LDA predicts that Sc₃As₂S (space group P3̄m1) (ε_biax = +3.6% in the (0001) plane) (remark: without LO-TO splitting) has a top zone-centre optical mode of 292 cm⁻¹.
PBEsol+D3(BJ) predicts that RbClF (space group I4/mmm) (remark: without LO-TO splitting) has a top zone-centre optical mode of 435 cm⁻¹.
r²SCAN gives ZrRhCo₄ (space group F4̄3m) (remark: without LO-TO splitting) a top zone-centre optical mode of 290 cm⁻¹.
r²SCAN+D3(BJ) gives Ba4SbTe2Br (space group I4/mmm) (remark: without LO-TO splitting) a top zone-centre optical mode of 117 cm⁻¹.
PET-OMat-S (machine-learned potential) predicts that AgCd₂GaSe₄ (space group I4̄) (remark: without LO-TO splitting) has a top zone-centre optical mode of 222 cm⁻¹.
PBEsol predicts that Li₅YO₄ (space group C2/m) (remark: without LO-TO splitting) has a top zone-centre optical mode of 649 cm⁻¹.
PBEsol gives Tl₂BaSn₂Te₄ (space group C2/m) (+3% uniaxial deformation along [010], cell otherwise fixed) (remark: without LO-TO splitting) a top zone-centre optical mode of 143 cm⁻¹.
r²SCAN predicts that MgHgSeTe (space group P3m1) (remark: without LO-TO splitting) has a top zone-centre optical mode of 285 cm⁻¹.
r²SCAN gives Cu2In (space group Cmcm) (+0.5% biaxial strain in the (001) plane) (remark: without LO-TO splitting) a top zone-centre optical mode of 218 cm⁻¹.
PET-MAD-S 1.6+D3(BJ) (machine-learned potential) predicts that CuAu-ordered CuInS₂ (space group P4̄m2) (ε_biax = +1% in the (001) plane) (remark: without LO-TO splitting) has a top zone-centre optical mode of 309 cm⁻¹. When unstrained CuInS2 (I-42d) is measured, the highest zone-centre phonon is 328 cm⁻¹ (infrared spectroscopy).
WC gives Si (space group Ia3̄) (at p = 8 GPa) (remark: without LO-TO splitting) a top zone-centre optical mode of 529 cm⁻¹. Experimentally, Si (diamond cubic, Fd-3m) at ambient pressure has a highest zone-centre phonon of 520 cm⁻¹ (single crystal, micro-Raman).
HSE06+D3(BJ) predicts that InPbS₃ (space group P3̄1m) (remark: without LO-TO splitting) has a top zone-centre optical mode of 343 cm⁻¹.
PBEsol predicts that MgLu₂SnO₆ (space group R3̄) (cell parameters taken from MgLa₂SnO₆) (remark: without LO-TO splitting) has a top zone-centre optical mode of 614 cm⁻¹.
r²SCAN+D3(BJ) gives LaBrI₂ (space group P2₁/m) (remark: without LO-TO splitting) a top zone-centre optical mode of 139 cm⁻¹.
r²SCAN gives VPd₇ (space group I4/mmm) (remark: without LO-TO splitting) a top zone-centre optical mode of 228 cm⁻¹.
HSE06 gives cubic CaGeO₃ perovskite (remark: without LO-TO splitting) a top zone-centre optical mode of 714 cm⁻¹.